DFT results

With GGA-PBEsol, we obtain for the (115) surface of Sc3C2 (Fddd) a surface energy σ of 1.52 J m-2.
With QSGW, we obtain for Mg2CdTe3 (#36) a theoretical band gap of 3.76 eV.
With r²SCAN, we obtain for the (210) face of Mg6TiO8 (#225) a surface energy σ of 1.71 J m-2.
With optB86b-vdW, we obtain for Al7Ge13Si4Te8 (#156) an average volume per atom of 26.6 Å^3/atom.
With HSE06+D3, we obtain for BaSrTeSe (#160) a theoretical band gap of 2.32 eV.
With r²SCAN0, we obtain for SrSc7In7HfF48 (#1) a net magnetization of 0.00 Bohr magnetons per atom.
Calculations on T′-La2PdO4 (I4/mmm) with r²SCAN yield a net magnetization of 0.00 Bohr magnetons per atom.
Calculations on MnCo6B3 (#186) with r²SCAN yield an average volume per atom of 9.2 Å^3/atom.
Calculations on an isolated Cu solute atom in U4Zr5C9 (#139) with GGA-PBEsol yield an enthalpy of solution of Cu of 3.02 eV, a dissolution energy of copper at saturation of 3.02 eV, a ΔV_rel(Cu) of -2.6 Å³ and an enthalpy of solution at saturation relative to that from the pure element of 0.00 eV.
Calculations on CaRh2Si2 (#139) with r²SCAN yield a rigidity modulus of 84 GPa and a Young's modulus of 207 GPa.
Calculations on the (0001) face of LiTiW3Si8N16 (#160) with r²SCAN yield an adsorption energy of H2O calculated with the r²SCAN functional of -0.95 eV.
With r²SCAN, we obtain for the (010) face of Sc2Hf3Pt3Cu2Sn5 (#5) (remark: may be polar) a surface energy σ of 1.75 J m-2.
With r²SCAN, we obtain for Ag2Ga2AlO5(OH) (#11) a rigidity modulus of 54 GPa and a Young's modulus of 143 GPa.
With HSE06, we obtain for CaFe2O4-type SrY2O4 a theoretical band gap of 5.31 eV. As measured, it has a band gap of 6.1 eV (vacuum-ultraviolet reflectance).
With r²SCAN+D4, we obtain for Lu4HfS8 (C2/m) a ρ of 6.11 g/cm^3.
Calculations on La5O2NS4 (#12) with HSE06 yield a theoretical band gap of 2.27 eV.
Calculations on ErCl2 (P63/mmc) with vdW-DF-cx yield a sliding energy barrier of 0.71 meV/Å² and an energy barrier for interlayer sliding at the more resistant gap if two exist of 0.71 meV/Å².
With r²SCAN+U, we obtain for ScMoO3 (#161) an average volume per atom of 11.9 Å^3/atom.
With r²SCAN, we obtain for a N interstitial defect (N_i) in Ti3Si2 (#194) a N binding energy (one added atom) of 3.85 eV, a relaxation volume of one N interstitial of -2.3 Å³ and a M_tot(host cell + one N atom) − M_tot(host cell) of 0.08 μ_B.
Calculations on Co6O7 (R-3m) with r²SCAN+U+rVV10 yield a ρ of 6.31 g/cm^3 and a ΔE vs. competing phases of 192 meV atom⁻¹.
With r²SCAN, we obtain for the (012) face of LaBi2Cu3O3Se3 (#59) an IP of 3.85 eV.
Calculations on a dilute O solute in LuScC (C2/m) with r²SCAN yield an E_sol(O_C) of -6.37 eV, a solution energy of O on the C site at saturation of 0.48 eV and a ΔV per O-for-C substitution of -8.4 Å³.
With r²SCAN+rVV10, we obtain for BeCdSn2As4 (I-42m) an average volume per atom of 24.7 Å^3/atom.
With r²SCAN+rVV10, we obtain for NaNi7Bi (#129) a rigidity modulus of 33 GPa and a Young's modulus of 83 GPa.